Computed values

HSE03 gives rhombohedral ordered ZnS0.5Se0.5 (R3m, No. 160) a calculated energy band gap of 2.45 eV.
PBE predicts that NiAs-type SeTi has a calculated energy band gap of 0.00 eV.
PBEsol gives Si4GeSn3 (Cm) (+2% uniaxial strain along [100], other dimensions held) a calculated energy band gap of 0.00 eV.
PBEsol gives monoclinic niobium molybdenum vanadium sulfide (Nb2MoVS8) (Pm, No. 6) a calculated energy band gap of 0.00 eV.
PBEsol gives BaPbSn2O6 (Amm2) a calculated energy band gap of 0.55 eV.
PBE gives trigonal B2NP (P3m1, No. 156) a calculated energy band gap of 0.28 eV.
r2SCAN predicts that cubic LaSn3 intermetallic (Pm-3m, No. 221) (same cell size and shape as LaPb3) has a calculated energy band gap of 0.00 eV. As measured, unstrained LaSn3 (Pm-3m) has a band gap of 0 eV (a metal, no gap).
HSE06 gives monoclinic scandium indium gallium nitride (ScIn2GaN4) (Cm, No. 8) a calculated energy band gap of 2.10 eV.
PBE+D3 gives trigonal ordered AlSe0.75S0.25 (P3m1, No. 156) ((0001)-plane biaxial strain: +1.6%) a calculated energy band gap of 1.07 eV.
HSEsol predicts that monoclinic ordered RuGe0.5Si0.5 (P21, No. 4) (ε_[100] = +1.5%, uniaxial) (remark: doubtful: the step to a band edge, which was taken from another method's bands, may not hold here) has a calculated energy band gap of 0.49 eV. Experimentally, unstrained RuGe0.5Si0.5 (alloy, P213) has a band gap of 0.2 eV (electrical transport).
PBE0@PBE gives trigonal ordered In0.25Ga0.75Se (P3m1, No. 156) (ε_[11-20] = +0.75%, uniaxial) a calculated energy band gap of 1.84 eV.
PBE gives monoclinic sodium lithium fluoride (Na5LiF6) (C2/m, No. 12) (uniaxial ε_[100] = -1.5%, ε_⊥ = 0) a calculated energy band gap of 6.37 eV.
r2SCAN gives orthorhombic hafnium nickel silicide (Hf2Ni3Si4) (Cmce, No. 64) ((001)-plane biaxial strain: +3%) a calculated energy band gap of 0.00 eV.
LDA gives Fe2P-type GePt2 (uniaxial ε_[1-100] = +2.25%, ε_⊥ = 0) a calculated energy band gap of 0.00 eV.
HSE06@PBE predicts that rhombohedral LaAlO3 (R-3c) has a calculated energy band gap of 5.95 eV. In the lab, it shows a band gap of 5.6 eV (single crystal, optical measurement).
LDA predicts that monoclinic Al2AsInSb2 (Cm, No. 8) has a calculated energy band gap of 0.38 eV.